Al2BaS2Se2 [Cccm] was studied in PET-OMAD-S+D3(BJ) (machine-learned potential), where its volume equals 25.4 Å³ per atom.
MnFe2Ni intermetallic [P4mm] was studied in GGA-PBEsol (remark: doubtful), where its volume equals 10.4 Å³ per atom.
InCdLiTe2Se [P1] was studied in DFT-LDA, where its volume equals 29.6 Å³ per atom.
Within GGA-PBEsol, ZrTiFe2H2 [C2/m] is found to have a volume of 10.0 Å³ per atom.
Au8Ge (gold germanide) [I4/mmm] was studied in r2SCAN meta-GGA, where its volume equals 17.6 Å³ per atom.
corundum-type Ta2Mg4O9 was studied in HSE06 hybrid DFT, where its volume equals 10.8 Å³ per atom. In the lab, it shows a volume of 10.82 Å³/atom (diffraction).
Co3GaIn3 intermetallic [R-3m] was studied in SevenNet-l3i5 (machine-learned potential), where its volume equals 16.4 Å³ per atom.
Cd2Sn2BiSb3 (cadmium tin bismuth antimonide) [C2] was studied in GGA-PBEsol, where its volume equals 35.0 Å³ per atom.
CaMgY2O8 (calcium magnesium yttrium oxide) [Cm] was studied in MACE-MPA-0 (machine-learned potential), where its volume equals 13.6 Å³ per atom.
Within SevenNet-l3i5 (machine-learned potential), CsKIn2F6 [R3] is found to have a volume of 20.7 Å³ per atom.
Within PET-OMat-S+D3(BJ) (machine-learned potential), Ga2Te2Se [Cc] is found to have a volume of 28.9 Å³ per atom.
CaGaBSnO6 [R3] was studied in GGA-PBEsol, where its volume equals 12.0 Å³ per atom.
CsRb2Ag3As2 (cesium rubidium silver arsenide) [R-3m] was studied in PET-OMat-S (machine-learned potential), where its volume equals 32.6 Å³ per atom.
ordered Sr0.25Ca0.75Ag2 [C2] was studied in GGA-PBEsol, where its volume equals 22.9 Å³ per atom.
Within HSEsol, B2 VRu [Pm-3m] (remark: doubtful: a missing or small moment may come from starting with too little spin, or none) is found to have a volume of 12.8 Å³ per atom. As measured, it has a volume of 13.37 Å³/atom (diffraction).
Within rMS-RPBEl, Ga4PBi2Sb [P-42m] is found to have a volume of 28.4 Å³ per atom.